{"compound": "tetragonal Na3MoO4Cl", "space_group": "P4/nmm, No. 129", "experiment": "a = 7.494, c = 5.341 Å (296 K, diffraction)", "method": "vdW-DF-cx", "a-axis lattice constant [angstrom]": 7.539, "cell length c [angstrom]": 5.358}
{"compound": "alpha-Na3PS4", "experiment": "a = 6.952, c = 7.076 Å (tetragonal)", "method": "r2SCAN+D3", "a-axis lattice constant [angstrom]": 6.843, "cell length c [angstrom]": 7.020}
{"compound": "bütschliite K2Ca(CO3)2", "experiment": "a = 5.382, c = 18.156 Å (diffraction)", "method": "PBE0", "a-axis lattice constant [angstrom]": 5.380, "cell length c [angstrom]": 18.441}
{"compound": "Heusler Ni2ZrSn", "experiment": "a = 6.276 Å (diffraction)", "method": "HSE06+D3", "a-axis lattice constant [angstrom]": 6.159}
{"compound": "Be2SiO4", "space_group": "R-3", "experiment": "a = 12.45, c = 8.23 Å (phenakite)", "method": "r2SCANh", "a-axis lattice constant [angstrom]": 12.437, "cell length c [angstrom]": 8.223}
{"compound": "triclinic K2Mn(SO4)2·2H2O", "space_group": "P-1, No. 2", "method": "DFT (r2SCAN)", "a-axis lattice constant [angstrom]": 6.539, "b lattice parameter [angstrom]": 7.309, "cell length c [angstrom]": 10.680, "lattice angle α [deg]": 72.75, "lattice parameter β [deg]": 74.05, "interaxial angle gamma [deg]": 69.92}
{"compound": "tetragonal Mn3Ta2O8", "space_group": "I41/a, No. 88", "experiment": "a = 11.213, c = 9.772 Å (100 K, diffraction)", "method": "r2SCAN0", "a-axis lattice constant [angstrom]": 11.212, "cell length c [angstrom]": 9.770}
{"compound": "orthorhombic SbF3", "space_group": "Ama2, No. 40", "experiment": "a = 7.26, b = 7.46, c = 4.95 Å (single crystal, single-crystal diffraction, on the paper's own axes)", "method": "vdW-DF-cx", "a-axis lattice constant [angstrom]": 7.139, "b lattice parameter [angstrom]": 7.450, "cell length c [angstrom]": 4.943}
{"compound": "orthorhombic Pd2Ga", "space_group": "Pnma, No. 62", "experiment": "a = 5.483, b = 4.056, c = 7.786 Å (295 K, diffraction, on the paper's own axes)", "method": "r2SCAN-L", "a-axis lattice constant [angstrom]": 5.604, "b lattice parameter [angstrom]": 4.082, "cell length c [angstrom]": 7.847}
{"compound": "alpha-SnS", "space_group": "Pnma", "experiment": "a = 4.329 Å (orthorhombic, a, setting, XRD, on the paper's own axes)", "method": "SCAN", "a-axis lattice constant [angstrom]": 11.227, "b lattice parameter [angstrom]": 3.941, "cell length c [angstrom]": 4.549}
{"compound": "γ′-Ni3Al", "experiment": "a = 3.56 Å", "method": "DFT (r2SCAN)", "a-axis lattice constant [angstrom]": 3.532}
{"compound": "hexagonal Sc5Si3", "space_group": "P63/mcm, No. 193", "experiment": "a = 7.861, c = 5.812 Å (cell quoted from ICSD entry 23932)", "method": "DFT (LDA)", "a-axis lattice constant [angstrom]": 7.754, "cell length c [angstrom]": 5.689}
{"compound": "rock salt LiCl", "space_group": "Fm-3m, No. 225", "experiment": "a = 5.143 Å (rock salt, X-ray diffraction)", "method": "PBE0", "a-axis lattice constant [angstrom]": 5.113}
{"compound": "body-centered cubic V", "experiment": "a = 3.04 Å (bcc, 298 K)", "method": "r2SCAN+D4", "a-axis lattice constant [angstrom]": 2.976}
{"compound": "spinel Sn3N4", "experiment": "a = 9.037 Å (powder, neutron diffraction)", "method": "revPBE+D3", "a-axis lattice constant [angstrom]": 9.056}
{"compound": "hexagonal LaBr3", "experiment": "a = 7.971, c = 4.522 Å", "method": "DFT (r2SCAN)", "a-axis lattice constant [angstrom]": 8.080, "cell length c [angstrom]": 4.512}
{"compound": "monoclinic Sr2CaWO6", "space_group": "P21/c, No. 14", "experiment": "a = 5.77, b = 5.854 Å (powder X-ray diffraction, on the paper's own axes)", "method": "RPBE", "a-axis lattice constant [angstrom]": 5.857, "b lattice parameter [angstrom]": 5.995, "cell length c [angstrom]": 10.217, "lattice parameter β [deg]": 125.20}
{"compound": "Ba2In2Se5", "space_group": "Pbca", "experiment": "a = 12.225, b = 13.657, c = 13.182 Å (diffraction, on the paper's own axes)", "method": "rev-vdW-DF2", "a-axis lattice constant [angstrom]": 12.292, "b lattice parameter [angstrom]": 13.672, "cell length c [angstrom]": 13.193}
{"compound": "cubic perovskite CsCaCl3", "experiment": "a = 5.396 Å (perovskite)", "method": "LAK", "a-axis lattice constant [angstrom]": 5.397}
{"compound": "wurtzite-stannite Cu2CdGeS4", "space_group": "Pmn21, No. 31", "experiment": "a = 7.702, b = 6.549, c = 6.293 Å (orthorhombic wurtzite-like, diffraction, on the paper's own axes)", "method": "r2SCAN+D3", "a-axis lattice constant [angstrom]": 7.656, "b lattice parameter [angstrom]": 6.495, "cell length c [angstrom]": 6.261}
{"compound": "α-AgGaO2", "space_group": "R-3m, No. 166", "experiment": "a = 2.991, c = 18.555 Å (3-layer polytype, powder XRD)", "method": "PBE0", "a-axis lattice constant [angstrom]": 2.997, "cell length c [angstrom]": 18.555}
{"compound": "triclinic KAg2SbS3", "space_group": "P-1, No. 2", "method": "SCAN", "a-axis lattice constant [angstrom]": 6.791, "b lattice parameter [angstrom]": 9.351, "cell length c [angstrom]": 10.954, "lattice angle α [deg]": 91.09, "lattice parameter β [deg]": 92.90, "interaxial angle gamma [deg]": 90.21}
{"compound": "A15 Cr3Ir", "experiment": "a = 4.685 Å (A15)", "method": "SCAN", "a-axis lattice constant [angstrom]": 4.666}
{"compound": "orthorhombic Li2SiO3", "space_group": "Cmc21, No. 36", "experiment": "a = 9.394, b = 5.404, c = 4.649 Å (298 K, diffraction, on the paper's own axes)", "method": "r2SCAN+D3", "a-axis lattice constant [angstrom]": 9.297, "b lattice parameter [angstrom]": 5.327, "cell length c [angstrom]": 4.636}
{"compound": "monoclinic GaCl3", "space_group": "C2/m, No. 12", "method": "DFT (r2SCAN)", "a-axis lattice constant [angstrom]": 12.374, "b lattice parameter [angstrom]": 6.953, "cell length c [angstrom]": 7.181, "lattice parameter β [deg]": 126.42}
{"compound": "Os", "space_group": "P63/mmc", "experiment": "a = 2.734 Å (hexagonal, 298 K)", "method": "HSEsol", "a-axis lattice constant [angstrom]": 2.714, "cell length c [angstrom]": 4.264}
{"compound": "rhombohedral CrF3", "space_group": "R-3c, No. 167", "experiment": "a = 4.98, c = 13.22 Å (trigonal)", "method": "B3LYP", "a-axis lattice constant [angstrom]": 5.196, "cell length c [angstrom]": 13.253}
{"compound": "tetragonal LaOCl", "space_group": "P4/nmm, No. 129", "experiment": "a = 4.12, c = 6.882 Å (298 K, X-ray powder diffraction)", "method": "r2SCAN0", "a-axis lattice constant [angstrom]": 4.110, "cell length c [angstrom]": 6.920}
{"compound": "Cr3Si", "space_group": "Pm-3n", "experiment": "a = 4.56 Å (cubic)", "method": "r2SCAN+rVV10", "a-axis lattice constant [angstrom]": 4.491}
{"compound": "B2 TiNi", "experiment": "a = 3.02 Å (CsCl type)", "method": "HSE06+D3", "a-axis lattice constant [angstrom]": 2.969}
{"compound": "monoclinic Na2B8O13", "space_group": "P21/c, No. 14", "method": "MS2", "a-axis lattice constant [angstrom]": 8.426, "b lattice parameter [angstrom]": 17.785, "cell length c [angstrom]": 6.511, "lattice parameter β [deg]": 95.75}
{"compound": "monoclinic WAl4", "space_group": "Cm, No. 8", "method": "vdW-DF-cx", "a-axis lattice constant [angstrom]": 5.256, "b lattice parameter [angstrom]": 17.729, "cell length c [angstrom]": 5.217, "lattice parameter β [deg]": 100.00}